Computed values

Calculations on Al1 B3 P4 (P-43m) with DFT-PBEsol yield an electron effective mass of 0.33 electron masses.
With PET-OMat-S (machine-learned potential), we obtain for a nanosheet of As1 Sc1 Se2 Te1 (on the lattice of ScSbSe2Te) (remark: without LO-TO splitting) a highest zone-center phonon of 251 cm⁻¹.
With AM05, we obtain for NiAl (R-3m) a density of states within about 0.2 eV of the Fermi level of 0.396 states/eV per atom and a mean Fermi velocity of 6.352 10⁵ m/s.
With DFT-r2SCAN, we obtain for the tantalum hafnium niobium silicide TaHf2NbSi4 (Pmmm) a formation energy of -0.3 eV per atom.
With DFT-PBEsol, we obtain for the In-Ga compound In3Ga (Cmmm) a formation energy of 0.0 eV per atom.
Calculations on the niobium zirconium aluminum nitride NbZr2Al3N6 (P3m1) with MACE-MPA-0 (machine-learned potential) yield a lowest optical phonon at the zone centre (negative if imaginary) of 73.11 cm⁻¹.
Calculations on Mg2CdO3 (Immm) (+1.5% biaxial strain in the (001) plane) with optB88-vdW yield a hole mass (harmonic mean over directions) of 1.264 m_e, an energy relative to the unstrained cell of 4.505 meV/atom and a mean in-plane stress, positive in tension of 4.260 GPa.
Calculations on ZrTaN2 (P-3m1) with DFT-PBE yield a volume of 12 Å³ per atom.
With rigid-ion Morse (force field), we obtain for titanium orthosilicate (P2) (remark: without LO-TO splitting) a highest zone-center phonon of 1028 cm⁻¹.
With DFT-PBE, we obtain for a nanosheet of hafnium zirconium tin sulfide HfZrSn2S8 an electron affinity of 6.3 eV.
With PET-OMat-S (machine-learned potential), we obtain for the cesium rubidium hydride CsRbH2 (P4/mmm) a lowest optical phonon at the zone centre (negative if imaginary) of 16.29 cm⁻¹.
Calculations on rock-salt cesium fluoride (Fm-3m) with GW (G₀W₀@PBE) yield a computed smallest direct gap of 8.614 eV.
Calculations on the yttrium aluminum oxide Y3AlO6 (R3) with SevenNet-l3i5+D3(BJ) (machine-learned potential) yield a formation energy of -3.4 eV per atom.
With DFT-PBEsol, we obtain for tetragonal BaO2 (I4/mmm) (+1% uniaxial strain along [100]) an electron effective mass of 0.56 electron masses.
Calculations on HfSnTe4 (Imma) with DFT-r2SCAN (remark: without LO-TO splitting) yield a highest zone-center phonon of 169 cm⁻¹.
Calculations on ZnCu2 (I4/mmm) (+2% biaxial strain in the (001) plane, other dimensions held) with DFT-PBE (remark: doubtful) yield an energy relative to the unstrained cell of 7.031 meV/atom.
Calculations on the iron nitride Fe3N4 (Fd-3m) with DFT-r2SCAN yield a density of states within about 0.4 eV of the Fermi level of 0.519 states/eV per atom, a spin polarisation near the Fermi level of -9.26 % and a largest spin moment on one atom of 2.450 μB.
Calculations on silica (P6222) (+1.5% biaxial strain in the (0001) plane) with DFT-PBE yield an energy relative to the unstrained cell of 2.749 meV/atom and a mean in-plane stress, positive in tension of 2.185 GPa.
Calculations on InBi (P4/nmm) (+1.2% uniaxial strain along [001]) with DFT-PBE (remark: without LO-TO splitting) yield a highest zone-center phonon of 116 cm⁻¹.
With DFT (LDA), we obtain for the strontium calcium zirconium oxide SrCaZr2O6 (Imm2) an electron effective mass of 0.70 electron masses.
With DFT (LDA), we obtain for the Mg-Sc compound MgSc7 (P-6m2) (+2.4% biaxial strain in the (0001) plane) a strain normal to the (0001) plane of -1.304 %.
With r2SCAN+rVV10, we obtain for rock-salt lead(II) sulfide (started as R3m) a shear modulus (Hill average) of 33.11 GPa, a Young's modulus (Hill average) of 84.05 GPa, an elastic constant C11 of 148.8 GPa, an elastic constant C12 of 16.73 GPa, an elastic constant C44 of 20.04 GPa and an energy relative to the rocksalt structure of 0.00 meV/atom. Experimentally, it has a shear modulus of 33 GPa (cubic, polycrystal, 293 K, isotropic average from single-crystal data), a Young's modulus of 70.2 GPa (rock salt, ultrasonic sound velocity), a C11 of 127 GPa (rock salt, 300 K), a C12 of 29.8 GPa (cubic) and a C44 of 24.8 GPa (cubic).
With DFT-PBE, we obtain for bismuth sodium titanate (R3) a lowest optical phonon at the zone centre (negative if imaginary) of 94.72 cm⁻¹, a mean electronic relative permittivity of 6.431, a long-wavelength refractive index (mean over directions) of 2.536 and a birefringence (extraordinary less ordinary index) of -0.260. As measured, Na0.5Bi0.5TiO3 (alloy, R3c) has a refractive index of 2.346 (film, at 2066 nm, ellipsometry).
Calculations on Al1 Cs1 O4 Si1 (P63) with DFT-PBE yield a density of 3.587 g/cm³, a mean distance to the nearest neighbour of 1.873 Å, a lattice constant a of 5.497 Å, a lattice constant c of 8.916 Å and a mean distance from the Cs site to its 9 nearest neighbours of 3.275 Å.
With DFT-PBE, we obtain for the ruthenium cobalt iridium silicide RuCoIrSi6 (I4mm) a density of 6.618 g/cm³, a mean distance to the nearest neighbour of 2.383 Å, a lattice constant a of 3.829 Å, a lattice constant c of 17.83 Å and a mean distance from the Ir site to its 8 nearest neighbours of 2.482 Å.
With DFT-PBE, we obtain for SmAgGa3 (I-4m2) (on the lattice of SmCuGa3) a computed band gap of 0.0 eV.
Calculations on wurtzite BeO (P63mc) (-3% uniaxial strain along [0001]) with DFT-PBEsol yield a volume of 7 Å³ per atom. In the lab, unstrained BeO (P63mc) shows a volume of 6.90 Å³/atom (diffraction).
Calculations on the potassium lanthanum hafnium oxide KLaHf2O6 (Amm2) with DFT-PBE yield a hole mass (harmonic mean over directions) of 1.422 m_e.
With PBE+U, we obtain for melilite Sr2CoSi2O7 a largest spin moment on one atom of 2.710 μB. As measured, it has an ordered moment of 2.94 μB (single crystal, for Co, 2.3 K, single-crystal neutron diffraction).
Calculations on B2 cobalt monosilicide with DFT-PBEsol yield a density of states within about 0.2 eV of the Fermi level of 0.884 states/eV per atom, a mean Fermi velocity of 2.430 10⁵ m/s, a spin polarisation near the Fermi level of -54.38 % and a largest spin moment on one atom of 0.494 μB.
Calculations on the magnesium manganese selenide MgMnSe2 (P-4m2) (at 1 GPa) with DFT-PBE yield a computed band gap of 2.0 eV.
Calculations on Ge1 N4 Si2 (Pm) (-1% uniaxial strain along [010]) with GFN1-xTB (tight binding) yield a computed band gap of 3.7 eV.